{"formula": "Nb2Pb", "sg": "I4/mmm, No. 139", "xc": "MS0", "average volume per atom [A^3/atom]": 20}
{"formula": "PtAuBi2", "sg": "P-3m1, No. 164", "xc": "LDA", "average volume per atom [A^3/atom]": 24}
{"formula": "Ti3Mg", "sg": "Pm-3m, No. 221", "xc": "PBEsol", "average volume per atom [A^3/atom]": 17}
{"formula": "NiS2 (nickel disulfide)", "sg": "P-3m1, No. 164", "xc": "rev-vdW-DF2", "average volume per atom [A^3/atom]": 15, "observed": "NiS2 (Pa-3): volume = 15.32 Å³/atom (295 K, diffraction)"}
{"formula": "In5AlP4Sb2", "sg": "Pmm2, No. 25", "xc": "PET-OMat-S (machine-learned potential)", "average volume per atom [A^3/atom]": 28}
{"formula": "ScAg5", "sg": "C2/m, No. 12", "case": "(010) biaxial strain, ε = +1%", "xc": "HSE06", "average volume per atom [A^3/atom]": 18}
{"formula": "ordered InP0.6Sb0.4", "sg": "Imm2, No. 44", "case": "(001) biaxial strain, ε = +4.5%", "xc": "r²SCAN", "average volume per atom [A^3/atom]": 30}
{"formula": "FeGaSn", "sg": "Pmmm, No. 47", "xc": "LDA", "remark": "not the ground state; doubtful", "average volume per atom [A^3/atom]": 16}
{"formula": "CdI2-type titanium ditelluride", "case": "+1% axial strain in the [11-20] direction", "xc": "vdW-DF2", "average volume per atom [A^3/atom]": 31, "observed": "unstrained TiTe2 (P-3m1): volume = 26.76 Å³/atom (diffraction)"}
{"formula": "Ru4NiGe5", "sg": "C2/m, No. 12", "xc": "SevenNet-l3i5 (machine-learned potential)", "average volume per atom [A^3/atom]": 14}
{"formula": "gamma′-TaCo3", "case": "+3% axial strain in the [111] direction", "xc": "EAM (force field)", "average volume per atom [A^3/atom]": 13, "observed": "unstrained TaCo3 (Pm-3m): volume = 12.36 Å³/atom (diffraction)"}
{"formula": "Li2Ba7Cd2P12O40", "sg": "P-1, No. 2", "xc": "r²SCAN", "average volume per atom [A^3/atom]": 14}